{"compound": "ScInTeSe", "space_group": "Pm, No. 6", "system": "(1+1) SL", "method": "PBEsol", "heat of formation [eV atom⁻¹]": -0.83}
{"compound": "Sr2Ag2Bi2Se3S3", "space_group": "P-1", "system": "2 + 2 superlattice", "method": "PBEsol", "heat of formation [eV atom⁻¹]": -0.87}
{"compound": "NbAu3Zn2", "space_group": "P4/mmm, No. 123", "method": "r²SCAN", "heat of formation [eV atom⁻¹]": -0.21}
{"compound": "Cs3Rb3TeSe5", "space_group": "P31m, No. 157", "system": "(1+1) SL", "method": "r²SCAN", "heat of formation [eV atom⁻¹]": -1.09}
{"compound": "LaIrAs", "space_group": "I41md", "method": "SCAN", "remark": "doubtful: it includes the strain energy of another functional's geometry", "heat of formation [eV atom⁻¹]": -1.18}
{"compound": "Ba2Pt2InSnGe4", "space_group": "P4mm, No. 99", "system": "(2+2) SL", "method": "PET-MAD-S 1.6 (machine-learned potential)", "heat of formation [eV atom⁻¹]": -0.67}
{"compound": "La2AgAuIn6", "space_group": "P4mm", "system": "2 + 2 superlattice", "method": "PBEsol", "heat of formation [eV atom⁻¹]": -0.46}
{"compound": "SrMg2CuIn", "space_group": "I4mm, No. 107", "method": "MACE-MPA-0 (machine-learned potential)", "heat of formation [eV atom⁻¹]": -0.18}
{"compound": "CeIrSi", "space_group": "I41md, No. 109", "method": "PET-OMat-S (machine-learned potential)", "heat of formation [eV atom⁻¹]": -0.94}
{"compound": "ordered Hf0.25Zr0.25Ti0.5Ge2", "space_group": "Pmm2, No. 25", "system": "(1+1) SL", "method": "LDA", "remark": "doubtful: it includes the strain energy of another functional's geometry", "heat of formation [eV atom⁻¹]": -0.57}
{"compound": "HgP2", "space_group": "P63/mmc, No. 194", "method": "RPA@r2SCAN", "remark": "doubtful: it includes the strain energy of another functional's geometry", "heat of formation [eV atom⁻¹]": 0.04}
{"compound": "Mn4FeCoNi2", "space_group": "Pmmm, No. 47", "system": "(1+1) SL", "method": "PET-OMat-S (machine-learned potential)", "heat of formation [eV atom⁻¹]": 0.02}
{"compound": "Cu6SiGe", "space_group": "P21/m", "system": "2 + 2 superlattice", "method": "PET-MAD-S 1.6 (machine-learned potential)", "heat of formation [eV atom⁻¹]": -0.03}
{"compound": "cubic perovskite BaPbO3", "method": "SevenNet-l3i5 (machine-learned potential)", "heat of formation [eV atom⁻¹]": -1.68}
{"compound": "RuO2", "space_group": "P42/mnm", "method": "SCAN+rVV10", "remark": "doubtful: it includes the strain energy of another functional's geometry", "heat of formation [eV atom⁻¹]": -1.29, "expt.": "formation enthalpy = -305.1 kJ/mol (298 K, Kubaschewski thermochemical tables)"}
{"compound": "ordered TiFeIrAl0.5Ga0.5", "space_group": "P-4m2, No. 115", "system": "(2+2) SL", "method": "PBEsol", "heat of formation [eV atom⁻¹]": -0.75}
{"compound": "ordered Ta0.5Nb0.5RuCoAl", "space_group": "P-4m2, No. 115", "system": "(1+1) SL", "method": "HSE06", "remark": "doubtful: it includes the strain energy of another functional's geometry", "heat of formation [eV atom⁻¹]": -0.71}
{"compound": "LiCaCl3", "space_group": "R3c, No. 161", "method": "r2SCAN+D3(BJ)", "remark": "doubtful: it includes the strain energy of another functional's geometry", "heat of formation [eV atom⁻¹]": -2.51}
{"compound": "V2RuPt", "space_group": "Pmmm", "system": "4 + 4 superlattice", "method": "SCAN+rVV10", "remark": "doubtful: it includes the strain energy of another functional's geometry", "heat of formation [eV atom⁻¹]": -0.49}
{"compound": "Sr2MgH6", "space_group": "P-3m1, No. 164", "method": "RPA@r2SCAN", "heat of formation [eV atom⁻¹]": -0.53}
{"compound": "ZnGaPO", "space_group": "Pmc21, No. 26", "method": "WC", "remark": "doubtful: it includes the strain energy of another functional's geometry", "heat of formation [eV atom⁻¹]": -0.77}
{"compound": "PdPtAuZn", "space_group": "P4/mmm", "system": "2 + 2 superlattice", "method": "r²SCAN", "heat of formation [eV atom⁻¹]": -0.32}
{"compound": "Al2SeSBrCl", "space_group": "Pm", "system": "2 + 2 superlattice", "method": "rev-vdW-DF2", "heat of formation [eV atom⁻¹]": -1.26}
{"compound": "LaCePt8", "space_group": "P4/mmm, No. 123", "system": "(1+1) SL", "method": "SevenNet-l3i5 (machine-learned potential)", "heat of formation [eV atom⁻¹]": -0.67}